Computed values

crystal & symmetry & method & result & experiment \\
\hline
chalcopyrite-type AgFeS$_{2}$ & - & r2SCAN & computed energy gap 0.77 eV & AgFeS2 (I-42d): band gap = 0.88 eV (nanostructure, optical measurements on nanowire ensembles) \\
CaNiIn$_{2}$ & Cmcm & r2SCAN & pressure coefficient of the highest-frequency mode 6.2 cm-1/GPa; γ$_{i}$ of the highest-frequency mode 2.03; lowest Grüneisen parameter among modes from 50 cm-1 upward 0.9; bulk modulus B 62 GPa & - \\